DFT results

r2SCAN run on ZnAl2S4 (space group P-42m) finished: volume = 20.6 Å³ per atom; vs experimental value: ZnAl2S4 (Fd-3m): volume = 17.88 Å³/atom (diffraction)
LDA run on NaAsCO (space group R-3) finished: volume = 17.2 Å³ per atom
r2SCAN run on CsH2I (space group Pmmn) finished: volume = 31.7 Å³ per atom
PET-MAD-S 1.6 (machine-learned potential) run on CdHgS2 (space group P-4m2), superlattice with 3/3 periodicity finished: volume = 25.8 Å³ per atom
PBEsol run on BaEu4Na (space group P4/mmm) finished: volume = 41.0 Å³ per atom
SevenNet-l3i5 (machine-learned potential) run on GaAlNAs (space group P3m1) finished: volume = 16.7 Å³ per atom
BEEF-vdW run on Ti4GaSi (space group I422) finished: volume = 16.1 Å³ per atom
PBEsol run on SiGe (space group R-3m), +2% isotropic strain within the (11-20) plane finished: volume = 22.0 Å³ per atom
PBEsol run on TiSi4TaC6 (space group P3m1) finished: volume = 11.4 Å³ per atom
r2SCAN run on In5AlP4Sb2 (space group P3m1) finished: volume = 27.8 Å³ per atom
LDA run on HfNbBN (space group R3m) finished: volume = 11.6 Å³ per atom
PET-MAD-S 1.6 (machine-learned potential) run on Rh2ZnIn (space group P4/mmm) finished: volume = 14.9 Å³ per atom